Calculated properties

In the lab, MoS2 (2H monolayer, P63/mmc) shows an ionisation energy of 6.02 eV (monolayer, UPS). With DFT-HSE06, we obtain for a sheet of 3R-MoS2 in R3m (1 layer) an IP of 6.35 eV.
With DFT-PBEsol, we obtain for a neutral O vacancy (next to 1 Cd and 3 In) in MgCdIn4O8 in F-43m (28-atom cell) an average nearest-neighbor outward relaxation at the defect site of -0.121 Å and a largest host-atom relaxation distance of 0.417 Å.
Calculations on SnP in P-3m1, #164 with PBE+D3(BJ) yield a near-Fermi-level density of states (DOS, window half-width ≈ 0.4 eV) of 0.204 states/eV per atom.
With vdW-DF-C09, we obtain for B_C in 3C-SiC (1 out of 27) (remark: doubtful: the moment doesn't fit the electron count, so bands are partly filled on this k-mesh) a total spin moment m_s of the cell of 0.778 Bohr magnetons and a highest spin moment of any atom of 0.147 Bohr magnetons.
With DFT-PBE, we obtain for N_O in RuCePO in P4/nmm, #129 (25% N doping) (remark: doubtful) a total spin moment m_s of the cell of 0.536 Bohr magnetons.
Calculations on a two-dimensional crystal of Sn₅MgO₆ with DFT-HSE06 (remark: doubtful) yield an electron affinity χ of 2.45 eV.
With DFT (LDA), we obtain for a CuNi₃Pt₂(001) slab in P2/m, #10 (film thickness 18.7 Å) a near-Fermi-level density of states (DOS, window half-width ≈ 0.2 eV) of 1.701 states/eV per atom.
Calculations on Pb₃Ta₃Se₄S₂ in P321, #150 with PET-OMat-S (machine-learned potential) yield a bulk modulus of 59 GPa.
With revPBE, we obtain for TiSi₂O₆ in C2, #5 (remark: doubtful: it includes the strain energy of another functional's geometry) a formation energy referenced to the P3221 phases of SiO₂ and TiO₂ of 4.405 meV/atom.
Calculations on the (100) surface of Mg4PdZn in C2/m (15.1 Å film) with DFT-PBEsol (remark: doubtful: it includes the strain energy of another functional's geometry) yield a surface energy per unit area of 0.94 J m-2.
Calculations on an InSc₂YN₄(100) slab in I4/mmm, #139 (film thickness 9.3 Å) with DFT-PBEsol yield a mean nearest-neighbour distance of 2.221 Å, a vertical distance between the film's topmost and bottommost nuclei of 7.184 Å and a min. internuclear distance of 2.145 Å.
Calculations on the (11-20) surface of Pb4SnTe5 in R-3m (4.5 Å film) with PET-MAD-S 1.6 (machine-learned potential) yield a surface energy per unit area of 0.22 J m-2.
Calculations on a (110) slab of tetrataenite (FeNi) (film thickness 7.1 Å) with DFT (LDA) yield a near-Fermi-level density of states (DOS, window half-width ≈ 0.2 eV) of 1.164 states/eV per atom and a highest spin moment of any atom of 2.859 Bohr magnetons.
Calculations on a two-dimensional crystal of W₂S₃Se in Cm, #8 (1 monolayer) with PBE+D3(BJ) yield a mean nearest-neighbour distance of 2.429 Å, a vertical height h between the lowest and highest atoms of 3.311 Å, a lattice parameter a of 3.189 Å and a b-axis lattice constant of 5.517 Å.
With DFT-PBEsol, we obtain for V_Se⁰ (next to 2 Ga and 4 In) in GaInSe₂ in P4/mmm, #123 (periodic cell with 32 atoms) an average nearest-neighbor outward relaxation at the defect site of -0.335 Å and a largest host-atom relaxation distance of 1.329 Å.
With DFT-r2SCAN, we obtain for a Si₃GeSn₂(11-20) slab in P3m1, #156 (slab thickness 4.1 Å, H-passivated) a calculated band-gap energy of 2.18 eV.
With EAM (force field), we obtain for Fe₈W₃Ti in P3m1, #156 a cell volume per atom of 12.9 Å^3/atom.
Calculations on AlB₃SbAs₃ in R3m, #160 with PET-OMAD-S+D3(BJ) (machine-learned potential) yield a formation energy from the elements of 0.21 eV per atom.
With DFT-PBEsol, we obtain for GaAl₃Sb₃As in R3m, #160 a volumetric mass density of 4.461 g/cm³, a mean nearest-neighbour distance of 2.560 Å, a lattice parameter a of 8.538 Å, a cell length c of 10.45 Å, an average distance between Sb and its 4 nearest neighbours of 2.649 Å and an average distance between As and its 4 nearest neighbours of 2.513 Å.
Calculations on Ni₂Y₂SiTe in R3m, #160 with DFT-PBE (remark: doubtful: it includes the strain energy of another functional's geometry) yield a formation energy from the elements of -0.78 eV per atom.
Calculations on Co4NiSi10 in R-3m with DFT-PBEsol (remark: doubtful: it includes the strain energy of another functional's geometry) yield a formation energy from the elements of -0.54 eV per atom.
Calculations on InAlN2 in P3m1 with PET-OMat-S (machine-learned potential) yield a highest Γ-point phonon frequency of the simulation cell of 693.9 cm⁻¹.
With PBE+D3(BJ), we obtain for CaCl2 in R3m a lattice parameter a of 16.52 Å and a cell length c of 16.31 Å.
Calculations on a scheelite-type MoSrO₄(001) slab (film thickness 12.2 Å) with DFT-PBEsol yield a calculated band-gap energy of 3.64 eV.